[DFT-r2SCAN] rhombohedral TbPt3H in R3m, rhombohedral: volume = 14.6 Å³/atom
[r²SCAN+rVV10] trigonal Ca2YAgAsBr5 in P-3m1, trigonal, neutral Br vacancy (VBr): change of the net moment by a vacancy = 1 μB
[DFT-r2SCAN] tetragonal Re3MnGa2Al2Si4 in P4mm, tetragonal, (110) slab, spin-paired calculation: surface energy = 2.77 J/m2
[DFT-HSE06] monoclinic BiAsSe3 in P21/c, monoclinic: calculated least direct gap = 1.27 eV, calculated band gap with spin-orbit coupling = 0.89 eV
[DFT-r2SCAN] orthorhombic Ba2CdHfO5 in Pnma, orthorhombic: volume = 16.7 Å³/atom
[DFT-r2SCAN] tetragonal PbO (lead(II) oxide) in I41/a, tetragonal, (121) slab: surface energy = 0.30 J/m2
[DFT-r2SCAN] tetragonal Y5Rh4Ge10 in P4/mbm, tetragonal: net moment = 0.00 μB/atom
[DFT-r2SCAN] rhombohedral RePt3 in R-3m, rhombohedral: volume = 15.1 Å³/atom
[r²SCAN+rVV10] tetragonal Zr15Ag2Hg2Sn in P42/m, tetragonal: bulk modulus = 111 GPa
[DFT-r2SCAN] CaY4Sb4Te in I4/m: density = 5.51 g/cm³, energy above competing phases = 39 meV/atom, cohesive energy = 4.57 eV/atom, states at Fermi level = 0.07 per eV per atom
[DFT-r2SCAN] NaYbAlH2F4 in P321: calculated least direct gap = 0.38 eV, calculated band gap with spin-orbit coupling = 0.09 eV
[DFT-r2SCAN] orthorhombic RhSnF7 in Imma, orthorhombic: density = 4.36 g/cm³, energy above competing phases = 37 meV/atom, cohesive energy = 3.88 eV/atom
[r²SCAN+rVV10] rhombohedral CsZr4N5 in R-3m, rhombohedral: surface energy of the lowest termination of the easiest face = 0.24 J/m², work function of the lowest termination of the easiest face = 2.29 eV
[DFT-r2SCAN] Ti5Pd25Te8 in I4/m, (001) surface (remark: on (001), next to Pd): barrier to splitting gaseous H2S in r2SCAN = 0.41 eV, barrier to splitting adsorbed H2S in r2SCAN = 0.58 eV, transition-state energy for splitting H2S in r2SCAN = 0.41 eV, energy of H2S's fragments side by side in r2SCAN = 0.08 eV
[DFT-r2SCAN] rhombohedral KNa2LaPd6B2 in R3m, rhombohedral: net moment = 0.00 μB/atom
[DD-r²SCANH with spin-orbit coupling] orthorhombic KAgCO3 (potassium silver carbonate) in Ibca, orthorhombic: excess of the least direct gap over the band gap by DD-r2SCANH = 0.02 eV
[an optimally tuned hybrid (PBE-based, with a spin-orbit correction)] monoclinic Na2Mo2O7 (sodium dimolybdate) in C2/m, monoclinic: calculated excess of the least direct gap over the band gap, by the optimally tuned hybrid = 0.17 eV
[DFT-HSE06] RbAl3SnAs4 in P3m1: calculated band gap = 1.29 eV
[DFT-r2SCAN] hexagonal ZrFe6Sn6 in P6/mmm, hexagonal: volume = 17.1 Å³/atom
[r²SCAN+rVV10] NiAs-type titanium monoantimonide in P63/mmc, hexagonal: energy of formation = -0.58 eV/atom; vs expt.: formation enthalpy = -0.656 eV per atom (give or take 0.025, at 298 K, by direct synthesis calorimetry)
[DFT-r2SCAN] tetragonal Ti2TaO6 in P42/mnm, tetragonal, (110) slab: surface energy = 0.75 J/m2
[r²SCAN+rVV10] monoclinic BiInO2F2 in P2/c, monoclinic: density = 7.78 g/cm³, energy above competing phases = 24 meV/atom, cohesive energy = 4.28 eV/atom
[r²SCAN+D4] trigonal Al2SiS2 in P-3m1, trigonal: shear modulus = 22 GPa, Young's modulus = 56 GPa
[r²SCAN+rVV10] cubic Au3TaSe4 in P-43m, cubic: energy of formation = -0.29 eV/atom